We ran r2SCAN on a neutral missing Ge atom (site 2 of 2) in monoclinic TiGe3O8 (P2/m, no. 10) (48-atom cell) (remark: doubtful) and found that its theoretical maximum bandgap in the neighbourhood of the Fermi energy is 1.202 eV.

When a neutral Mo vacancy (next to 2 S, 2 Se and 2 Te) in Mo4SSe3Te4 (P1) (24-atom cell) is calculated with HSE06, the theoretical maximum bandgap in the neighbourhood of the Fermi energy is 0.430 eV and the theoretical gap between the highest occupied and lowest unoccupied levels is 0.430 eV.

When a neutral missing Br atom in cubic Fr2PdBr6 (Fm-3m, no. 225) (36-atom cell) is calculated with HISS, the theoretical maximum bandgap in the neighbourhood of the Fermi energy is 1.787 eV, the theoretical gap between the highest occupied and lowest unoccupied levels is 1.787 eV, the net spin magnetic moment per cell is 1 Bohr magnetons and the largest on-site spin moment is 0.487 Bohr magnetons.

When undoped CoCr2O4 (Fd-3m) is measured, the band gap is 2.5 eV (single crystal, 10 K, optical conductivity onset from reflectivity). When Cu substituting for Co in CoCr2O4 (I41/amd) (1 in 4) is calculated with PBEsol, the theoretical maximum bandgap in the neighbourhood of the Fermi energy is 0.273 eV.

We ran revPBE0 on monoclinic RbAlS2 (C2, no. 5) and found that its theoretical maximum bandgap in the neighbourhood of the Fermi energy is 5.208 eV and its theoretical gap between the highest occupied and lowest unoccupied levels is 5.208 eV.

Measurements on undoped CuSiO3 (dehydrated dioptase, R-3) find a band gap of 3.52 eV (powder, 300 K, UV-VIS reflectance). We ran HSE06 on a Nb dopant on a Si site in orthorhombic CuSiO3 (Pmma, no. 51) (25% Nb) (remark: not the ground state) and found that its theoretical maximum bandgap in the neighbourhood of the Fermi energy is 2.837 eV, its theoretical gap between the highest occupied and lowest unoccupied levels is 0.000 eV, its net spin magnetic moment per cell is 3 Bohr magnetons and its largest on-site spin moment is 0.605 Bohr magnetons.

Measurements on AgGaTe2 (I-42d) find a band gap of 1.32 eV. When AgGaTe2 (I-42d) is calculated with r2SCAN+rVV10, the theoretical maximum bandgap in the neighbourhood of the Fermi energy is 0.780 eV and the theoretical gap between the highest occupied and lowest unoccupied levels is 0.780 eV.

Measurements on undoped Li2Ti6O13 (C2/m) find a band gap of 3.52 eV (powder). When a Ta dopant on a Ti site (site 2 of 3) in monoclinic Li2Ti6O13 (C2/m, no. 12) (1 in 12) is calculated with HSE06, the theoretical maximum bandgap in the neighbourhood of the Fermi energy is 3.387 eV, the theoretical gap between the highest occupied and lowest unoccupied levels is 1.341 eV, the net spin magnetic moment per cell is 1 Bohr magnetons and the largest on-site spin moment is 0.664 Bohr magnetons.

We ran r2SCAN+D3(BJ)-ATM on HgZn5Te6 (P-4m2) and found that its theoretical maximum bandgap in the neighbourhood of the Fermi energy is 1.271 eV and its theoretical gap between the highest occupied and lowest unoccupied levels is 1.271 eV.

We ran HSE06 on trigonal Mg3CdZn4S8 (P3m1, no. 156) and found that its theoretical maximum bandgap in the neighbourhood of the Fermi energy is 2.907 eV and its theoretical gap between the highest occupied and lowest unoccupied levels is 2.907 eV.

We ran r2SCAN on the neutral Xe interstitial in tetragonal HfMoO4 (I41/amd, no. 141) (24-atom cell) (remark: doubtful) and found that its theoretical maximum bandgap in the neighbourhood of the Fermi energy is 0.817 eV and its theoretical gap between the highest occupied and lowest unoccupied levels is 0.543 eV.

We ran HSE06 on palmierite-type Ba3P2O8 and found that its theoretical maximum bandgap in the neighbourhood of the Fermi energy is 6.990 eV and its theoretical gap between the highest occupied and lowest unoccupied levels is 6.990 eV.